Simulation summary

At the DFT-PBEsol level, HfSnGe2O8 (space group Cmm2) (+1.2% biaxial strain parallel to (010)) shows a theoretical lowest direct band-gap energy E_dir of 1.530 eV. At the DFT-PBEsol level, cubic CsGeBr3 shows a theoretical lowest direct band-gap energy E_dir of 0.308 eV. According to B3LYP, BaCdPF (space group P4/nmm) has a theoretical lowest direct band-gap energy E_dir of 2.309 eV. At the DFT-PBEsol level, ζ-Nb2O5 shows a theoretical lowest direct band-gap energy E_dir of 2.743 eV. Measurements on Nb2O5 (orthorhombic, Pbam) find a band gap of 3.5 eV. According to PW91, KYS2 (space group R-3m) has a theoretical lowest direct band-gap energy E_dir of 3.038 eV. At the DFT-PBEsol level, BaPbPI (space group Pmm2) (remark: doubtful: the gap is so narrow that the bands may be crossed or inverted) shows a theoretical lowest direct band-gap energy E_dir of 0.831 eV. According to DFT-PBE, γ-Si3N4 has a theoretical lowest direct band-gap energy E_dir of 3.466 eV. In the lab, Si3N4 (Fd-3m) shows a band gap of 5.05 eV (γ, spinel). According to HSE06@PBE, CdZn5O6 (space group P3m1) (-1% biaxial strain parallel to (0001)) has a theoretical lowest direct band-gap energy E_dir of 1.700 eV. At the DFT-PBEsol level, HfSn5N8 (space group I-4) shows a theoretical lowest direct band-gap energy E_dir of 0.357 eV. According to DFT-HSE06, In3Ga2As5 (space group R3m) (+1.6% biaxial strain parallel to (11-20)) has a theoretical lowest direct band-gap energy E_dir of 0.162 eV. According to RPBE, HfZrTi2O8 (space group Pm) ([001] axis strained uniaxially by -2%) has a theoretical lowest direct band-gap energy E_dir of 3.454 eV. At the HSE06@PBE level, Ruddlesden-Popper Sr2ZrO4 (space group I4/mmm) (-4.5% biaxial strain in the (001) plane, other dimensions held) shows a theoretical lowest direct band-gap energy E_dir of 5.604 eV. According to r²SCAN+D3(BJ)-ATM, ScGaGeSiO7 (space group P1) (-1% biaxial strain parallel to (001)) has a theoretical lowest direct band-gap energy E_dir of 4.720 eV. At the DFT (LDA) level, ReNCl4 (space group I4) ([001] axis strained uniaxially by +2.4%) shows a theoretical lowest direct band-gap energy E_dir of 1.145 eV. At the DFT-PBE level, tetragonal PbTiO3 (space group P4mm) (+1% biaxial strain in the (110) plane) shows a theoretical lowest direct band-gap energy E_dir of 2.895 eV. According to DFT-HSE06, Pb2ZrHfO6 (space group Fm-3m) (in the Pb2ZrTiO6 lattice) has a theoretical lowest direct band-gap energy E_dir of 3.480 eV. According to DFT-PBE, MgCdZn2O4 (space group Cm) has a theoretical lowest direct band-gap energy E_dir of 0.815 eV. According to HSE06@PBE, Ga5AlN6 (space group P31m) has a theoretical lowest direct band-gap energy E_dir of 3.337 eV. According to GW (G0W0 from PBE), CsAu3O2 (space group P-3m1) has a theoretical lowest direct band-gap energy E_dir of 3.366 eV. According to PBE+D3, InCuP2O6 (space group C2) has a theoretical lowest direct band-gap energy E_dir of 0.341 eV. At the DFT-PBE level, a two-dimensional crystal of SnBiSbTe4 (uniaxial strain ε_yy = +1%, y in-plane and ⊥ shortest lattice vector) shows a theoretical lowest direct band-gap energy E_dir of 0.819 eV. At the GW (G0W0 from PBE) level, zinc-blende GaN shows a theoretical lowest direct band-gap energy E_dir of 2.749 eV. In the lab, it shows a band gap of 3.24 eV (zincblende, 300 K, direct). According to DFT-PBEsol, 2H-MoTe2 (space group P63/mmc) has a theoretical lowest direct band-gap energy E_dir of 1.012 eV. Experimentally, it has a smallest direct gap of 1.06 eV (roughly, as the A exciton's energy, at an unstated temperature, by spectroscopic ellipsometry, on exfoliated multilayer flakes). At the PW91 level, Cd4SSeTe2 (space group Pm) shows a theoretical lowest direct band-gap energy E_dir of 0.291 eV. At the DFT-HSE06 level, a two-dimensional crystal of InS (in the InSe lattice) shows a theoretical lowest direct band-gap energy E_dir of 1.928 eV. At the GW (G0W0 from PBE) level, Ba2TiSnO6 (space group Fm-3m) shows a theoretical lowest direct band-gap energy E_dir of 4.795 eV. According to HSE06@PBE, cubic BaZrO3 (space group Pm-3m) (-1.5% biaxial strain parallel to (001)) has a theoretical lowest direct band-gap energy E_dir of 5.235 eV. When unstrained BaZrO3 (cubic perovskite, Pm-3m) is measured, the smallest direct gap is 5.3 eV (Γ-Γ). At the DFT-r2SCAN level, In5AlP6 (space group Cm) ([001] axis strained uniaxially by +3%) shows a theoretical lowest direct band-gap energy E_dir of 1.253 eV. According to DFT-r2SCAN, Ba4Se3S5 (space group P1) has a theoretical lowest direct band-gap energy E_dir of 1.519 eV. According to DFT-PBE, LiLaZrTiO6 (space group P2/m) has a theoretical lowest direct band-gap energy E_dir of 2.281 eV. According to DFT-PBEsol, HfSnZr2O6S2 (space group Fmm2) has a theoretical lowest direct band-gap energy E_dir of 1.986 eV. According to HSEsol, LaY2LuO6 (space group P3m1) has a theoretical lowest direct band-gap energy E_dir of 5.680 eV.